## LaBi3Te6 (P21/m)
r2SCAN+rVV10 results
static permittivity: 35.8

## petedunnite (ZnCaSi2O6) (C2/c)
r2SCAN meta-GGA results
static permittivity: 9.2

## ordered Cd0.25Zn0.75O (P3m1)
r2SCANh results
static permittivity: 9.2

## Ba3Ge2Sb4 (P21/c)
r2SCAN+rVV10 results
static permittivity: 19.3

## ErLi3I6 (C2)
r2SCAN+rVV10 results
static permittivity: 10.0

## Ca2SrO3 (P-3m1)
r2SCAN0 results
static permittivity: 13.7

## MgCd7Te8 (F-43m)
HSEsol results
static permittivity: 9.6

## PtPb2O4 (Pbam)
r2SCANh results
static permittivity: 12.3

## TiHf2O6 (P42/mnm)
r2SCAN0 results
static permittivity: 39.0

## monoclinic TaInO4
r2SCANh results
static permittivity: 16.5

## TiSmO3Cl (C2/m)
HSE06 hybrid DFT results
static permittivity: 29.7

## InK3P2 (Ibam)
HSE06 hybrid DFT results
static permittivity: 13.1

## NbO(PO4) (P4/n)
r2SCAN meta-GGA results
static permittivity: 11.1

## InLiP2O7 (P21)
HSE06 hybrid DFT results
static permittivity: 6.0

## marcasite-type RuTe2 (Pnnm)
r2SCANh results
static permittivity: 20.5

## GaMg2SbN4 (Pc)
r2SCAN meta-GGA results
static permittivity: 9.1

## diopside (MgCaSi2O6)
HSE06 hybrid DFT results
static permittivity: 8.1
measured: static permittivity 7.16 (diopside)

## SrIn2O4 (Pnma)
r2SCAN meta-GGA results
static permittivity: 13.3
measured: static permittivity 12.3 (polycrystal, 96.5% dense, microwave dielectric measurement)

## orthorhombic Mo3Sc2O12
HSE06 hybrid DFT results
static permittivity: 8.6

## Ba5Sb2O2 (P4/mmm)
r2SCAN+rVV10 results
static permittivity: 29.1

## Sr2CoTeO6 (P21/c)
r2SCAN+U, with HSE06's ε∞ results
static permittivity: 14.7

## BeCd3Te4 (I-42m)
r2SCAN0 results
static permittivity: 9.5

## Li3Sb2B3O9 (P21/c)
r2SCANh results
static permittivity: 22.2

## InSe2 (C2/m)
r2SCAN+rVV10 results
static permittivity: 14.2

## GaSr2SbO6 (I4/m)
r2SCAN meta-GGA results
static permittivity: 17.6
measured: GaSr2SbO6 (tetragonal): static permittivity 12.7 (at 1 MHz)

## Sr2DyTaO6 (P21/c)
r2SCANh results
static permittivity: 26.0
measured: Sr(Dy0.5Ta0.5)O3 (alloy, perovskite, P21/c): static permittivity 28 (ceramic, microwave frequency)

## Ga2Te3 (Cc)
r2SCANh results
static permittivity: 12.0

## alpha-V2Cu3O8 (P-1)
r2SCAN+U, with HSE06's ε∞ results
static permittivity: 9.8

## orthorhombic ZrCaO3
PBE0 results
static permittivity: 37.4
measured: static permittivity 30 (orthorhombic perovskite)

## HgK2GeSe4 (I-42m)
HSEsol results
static permittivity: 10.0

## ordered In0.5Ga0.5N (I-42d)
r2SCANh results
static permittivity: 11.2

## CaZnF4 (I41/a)
r2SCAN+rVV10 results
static permittivity: 13.4